Calculated properties

Cd2SSe (R-3m) was studied in PET-OMAD-S (machine-learned potential), where its heat of formation equals -0.50 eV per atom.

Within r2SCAN, ZrGe2SiO8 (C2/m) is found to have a heat of formation of -2.46 eV per atom.

Within MACE-MPA-0 (machine-learned potential), Pb2TiHfO6 (I4mm) is found to have a heat of formation of -2.59 eV per atom.

Pb4C3Ge (R3m) was studied in rev-vdW-DF2, where its heat of formation equals 1.25 eV per atom.

Within PBEsol, the tin arsenide Sn3As4 (P6_3/m) is found to have a heat of formation of 0.18 eV per atom.

Within PBE, AuCoSe2 (Amm2) (remark: doubtful) is found to have a heat of formation of 0.29 eV per atom.

Within MACE-MPA-0 (machine-learned potential), the Fe-Co-Mn compound Fe3Co4Mn5 (Pmmm) is found to have a heat of formation of 0.03 eV per atom.

LaYGa2O6 (I-42m) was studied in LDA (remark: doubtful: it includes the strain energy of another functional's geometry), where its heat of formation equals -3.00 eV per atom.

ZrGeO4 (zirconium germanate) (P2_1) was studied in PBE (remark: doubtful: it includes the strain energy of another functional's geometry), where its heat of formation equals -2.33 eV per atom.

the Pt-Ni compound PtNi3 (Pmmm) was studied in LDA (remark: doubtful: it includes the strain energy of another functional's geometry), where its heat of formation equals 0.02 eV per atom.

the chromium manganese gallium nitride CrMn2GaN (P4/mmm) was studied in PET-OMat-S (machine-learned potential), where its heat of formation equals -0.32 eV per atom.

Within PBE, AlCuAsBr (I2_12_12_1) is found to have a heat of formation of -0.30 eV per atom.

In2ScSb2As (P-6m2) was studied in LDA, where its heat of formation equals -0.20 eV per atom.

PtPb4C4Sn (P3m1) was studied in AM05 (remark: doubtful: it includes the strain energy of another functional's geometry), where its heat of formation equals 1.18 eV per atom.

Al2B2As3P (P-6m2) was studied in PET-MAD-S 1.6 (machine-learned potential) (remark: doubtful: it includes the strain energy of another functional's geometry), where its heat of formation equals 0.41 eV per atom.

Within LDA, Ge2Bi2Te5 (Cm) (remark: doubtful: it includes the strain energy of another functional's geometry) is found to have a heat of formation of -0.05 eV per atom. In the lab, Ge2Bi2Te5 (P-3m1) shows a formation enthalpy of -210 kJ/mol (powder, 298 K, EMF of concentration cells).

Within PBE, the iridium platinum nickel silicide IrPt2NiSi4 (Pm) (remark: doubtful: it includes the strain energy of another functional's geometry) is found to have a heat of formation of -0.65 eV per atom.

Within PET-OMAD-S (machine-learned potential), LiNaSiH6 (F-43m) is found to have a heat of formation of -0.12 eV per atom.

the Mn-Fe-Co compound MnFe2Co2 (Fmmm) was studied in MACE-MPA-0 (machine-learned potential) (remark: doubtful: it relaxed to a cell whose proportions differ from the given one's by over 8%), where its heat of formation equals 0.04 eV per atom.

Within rev-vdW-DF2, the magnesium tin oxide MgSnO2 (P4/nmm) is found to have a heat of formation of -1.96 eV per atom.

BiOF (bismuth oxide fluoride) (Fddd) was studied in SevenNet-l3i5+D3(BJ) (machine-learned potential), where its heat of formation equals -1.90 eV per atom.

ordered Sn0.5Si0.5O2 (C222_1) was studied in WC (remark: doubtful: it includes the strain energy of another functional's geometry), where its heat of formation equals -2.05 eV per atom.

Within PBEsol, CsMn2P2 (I4/mmm) (remark: doubtful: the run may have ended in a false, metastable or unconverged electronic or spin state) is found to have a heat of formation of -0.52 eV per atom.

Within MACE-MPA-0+D3(BJ) (machine-learned potential), GeO2 (germanium oxide) (C2/c) is found to have a heat of formation of -1.80 eV per atom. As measured, GeO2 (phase not stated) has a formation enthalpy of -580 kJ/mol (298 K).